1. half-Heusler ScAuSn, -1.5% uniaxial strain along [001]: r2SCAN meta-GGA strain energy 1.640 meV/atom, uniaxial stress σ (positive in tension) -1.572 GPa
2. scandium yttrium aluminum nitride (ScY₂AlN₄) (Cmmm, orthorhombic): vdW-DF-cx formation energy -1.8 eV atom⁻¹
3. KCdI₂Br (P4/mmm, tetragonal): GGA-PBEsol (remark: doubtful) DOS near E_F (about ±0.2 eV) 0.031 states/eV per atom
4. GeSiN₂O (P2₁, monoclinic), +2% biaxial strain in the (100) plane: GGA-PBE mean atomic volume 14 Å³ per atom
5. tungsten rhenium oxide (WReO₆) (P4/mmm, tetragonal), +3.6% shear strain between [001] and [100]: revTPSS DOS near E_F (about ±0.2 eV) 0.169 states/eV per atom
6. copper aluminum chromium sulfide (CuAlCr₄S₈) (F4̄3m, cubic), at 12 GPa: GGA-PBE DOS near E_F (about ±0.4 eV) 0.156 states/eV per atom, DOS spin polarization near E_F 23.91 %, maximum local spin moment 2.852 Bohr magnetons [lab value: CuAlCr4S8 (F-43m) at ambient pressure: ordered moment = 2.2 μB (for Cr, 2 K, powder neutron diffraction)]
7. HfSSe (P3m1, trigonal), +0.5% biaxial strain in the (0001) plane: PBE+D3(BJ) strain along the (0001) plane normal -0.199 %
8. Ga2NP (P3m1): GGA-PBEsol (remark: without LO-TO splitting) highest optical phonon frequency at Γ 562 cm^-1
9. WCu₅ intermetallic (P6₃22, hexagonal): EAM (force field) mean atomic volume 13 Å³ per atom
10. HfMn intermetallic (P6̄m2, hexagonal): GGA-PBE (remark: not the ground state) formation energy 0.3 eV atom⁻¹
11. Ga₃N₂As (P6₃mc, hexagonal): SevenNet-l3i5 (machine-learned potential) mean atomic volume 15 Å³ per atom
12. cadmium titanium nitride (CdTiN₂) (R3̄m, rhombohedral): GGA-PBEsol mean atomic volume 11 Å³ per atom
13. GeSi3O8 (Immm): r2SCAN meta-GGA mean atomic volume 8 Å³ per atom
14. lithium aluminum chloride (LiAlCl₄) (P4̄2c, tetragonal): GGA-PBE mean atomic volume 28 Å³ per atom [lab value: LiAlCl4 (P21/c): volume = 24.63 Å³/atom (diffraction)]
15. SnWS₃Se (P3m1, trigonal), -1% biaxial strain in the (0001) plane: HSE03 calculated energy gap 0.3 eV
16. Rh₂Au₂CSe (P4mm, tetragonal): GGA-PBEsol (remark: doubtful: it includes the strain energy of another functional's geometry) formation energy 0.7 eV atom⁻¹